Calculated properties

Compound; Space group; Functional; Cell volume per atom [Å³/atom]; expt.
C16H12N2NiO8S4; #2; r2SCAN+rVV10; 10.9; volume = 11.45 Å³/atom (173 K, diffraction)